First-principles data

Calculations on ZrPtSi [F-43m] (-1.5% biaxial strain in the (001) plane) with DFT (PBE) (remark: without LO-TO splitting) yield a top zone-centre optical mode of 272 cm⁻¹.
With rVV10, we obtain for iron tribromide [R-3] ((0001) in-plane biaxial strain of +1.2%) (remark: without LO-TO splitting) a top zone-centre optical mode of 202 cm⁻¹.
Experimentally, ScN (Fm-3m) has a highest zone-centre phonon of 340.7 cm⁻¹ (film, spectroscopic ellipsometry). Calculations on rock-salt ScN [Fm-3m] (-1% biaxial strain in the (001) plane) with PET-OMat-S (machine-learned potential) (remark: without LO-TO splitting) yield a top zone-centre optical mode of 309 cm⁻¹.
Experimentally, ZrO2 (monoclinic, P21/c) has a highest zone-centre phonon of 757 cm⁻¹ (highest Raman-active mode, Raman spectroscopy). Calculations on fluorite zirconium oxide with SevenNet-0 (machine-learned potential) (remark: without LO-TO splitting) yield a top zone-centre optical mode of 553 cm⁻¹.